Calculated properties

CaZnSbH(11-20) surface [#166], 10.8-Å-thick slab by DFT-r2SCAN -> theoretical Eg (direct) 1.306 eV
KRhSe2 [P-3m1], (10-10) surface, 6.6 Å film by TASK -> theoretical Eg (direct) 0.702 eV
SrAl2Te4 (strontium aluminum telluride), (100)-cut slab, thickness ≈ 12 Å, indices referred to the ordered cell by HSEsol -> theoretical Eg (direct) 2.426 eV
Mg2GeSiN4(1 1 0) surface [#31], 8.4-Å-thick slab by rev-vdW-DF2 -> theoretical Eg (direct) 1.879 eV
Sb3AsSe6 [P21/m], sheet, 1 layer by HISS -> theoretical Eg (direct) 1.413 eV, hole effective mass (harmonic mean over directions) 1.441 mₑ
LiMgH3 (lithium magnesium hydride) [#148], (11-20) facet, 9.9-Å-thick slab by DFT-PBEsol -> theoretical Eg (direct) 3.326 eV
WMoSTe3 [#11] by r2SCAN+rVV10 -> theoretical Eg (direct) 1.075 eV
CdZn2Te3 (cadmium zinc telluride) [#44] by DFT (LDA) -> theoretical Eg (direct) 0.710 eV
BaCaCdAs2 (barium calcium cadmium arsenide) [#36], (1 0 0) facet, 4.4-Å-thick slab by DFT-r2SCAN -> theoretical Eg (direct) 1.041 eV
K2TlBr3 (potassium thallium bromide) [#71], (0 1 0) facet, 13.1-Å-thick slab by DFT-HSE06 -> theoretical Eg (direct) 4.854 eV
Rb2MgZn2Se4 (rubidium magnesium zinc selenide) [#12], (0 1 0) facet, 4.0-Å-thick slab by DFT-PBEsol -> theoretical Eg (direct) 2.087 eV
lithium iodide(1 1 0) surface [#225], 4.2-Å-thick slab by r2SCAN+rVV10 -> theoretical Eg (direct) 4.436 eV [observed: bulk LiI (rock salt, Fm-3m): band gap 6.1 eV (mostly low-temperature values)]
ordered MoS1.5Te0.5 [#10] by r2SCAN+D3(BJ)+SOC -> theoretical Eg (direct) 1.306 eV
yttrium zirconate [#12] by HSE12 -> theoretical Eg (direct) 6.535 eV
Rb2TlBr3 (rubidium thallium bromide) [#71] by HSE12 -> theoretical Eg (direct) 4.960 eV, hole effective mass (harmonic mean over directions) 1.067 mₑ
Hf2S2SeTe [Pm] by HSEsol -> theoretical Eg (direct) 0.586 eV
digallium pentatelluride [#87] by N12-SX -> theoretical Eg (direct) 1.669 eV [observed: Ga2Te5 (I4/m): smallest direct gap 1.36 eV (film, optical absorption corrected for scattering)]
Cd2SSe [Pmmn] by HISS -> theoretical Eg (direct) 1.159 eV
barium magnesium fluoride(0 1 0) surface [#36], 14.6-Å-thick slab by DFT-HSE06 -> theoretical Eg (direct) 8.575 eV [observed: bulk BaMgF4 (Cmc21): optical gap 9.5 eV (absorption onset from transmission and excitation spectra)]
LiLaAg2P2 (lithium lanthanum silver phosphide), (10-10)-cut slab, thickness ≈ 15 Å, indices referred to the ordered cell by DFT-HSE06 -> theoretical Eg (direct) 0.666 eV
Ga6P5As(10-10) surface [#157], 17.4-Å-thick slab by HISS -> theoretical Eg (direct) 2.504 eV
InBiSe2 (indium bismuth selenide) [#160] by DFT-HSE06 -> theoretical Eg (direct) 0.818 eV
MgBe2N2 (magnesium beryllium nitride) [#164], (10-11) facet, 11.4-Å-thick slab by HISS -> theoretical Eg (direct) 4.140 eV
BaSrCa2Sb2O [#107] by DFT-HSE06 -> theoretical Eg (direct) 1.269 eV
K2PbSSe(0 1 0) surface [#11], 4.3-Å-thick slab by HISS -> theoretical Eg (direct) 3.172 eV
In4AlP2As3(0 1 0) surface [#8], 4.2-Å-thick slab by HISS -> theoretical Eg (direct) 2.600 eV
SrBeSbH(11-20) surface [#156], 12.6-Å-thick slab by DFT-PBEsol -> theoretical Eg (direct) 1.461 eV
Tl2HgSnTe4 (thallium mercury tin telluride) [#121], (1 0 0) facet, 16.8-Å-thick slab by DFT-HSE06 -> theoretical Eg (direct) 1.310 eV
KIBr2(11-20) surface [#166], 7.9-Å-thick slab by DFT-HSE06 -> theoretical Eg (direct) 2.947 eV
SnGeBi4Te8 [Cm], sheet, 1 layer by HSE06@PBE -> theoretical Eg (direct) 0.785 eV
low-cristobalite beryllium fluoride(0 0 1) surface, 8.3-Å-thick slab by GW (G0W0 from r2SCAN) (remark: doubtful) -> theoretical Eg (direct) 12.52 eV
CsKNa2Te2 [P-3m1] by DFT-r2SCAN -> theoretical Eg (direct) 2.548 eV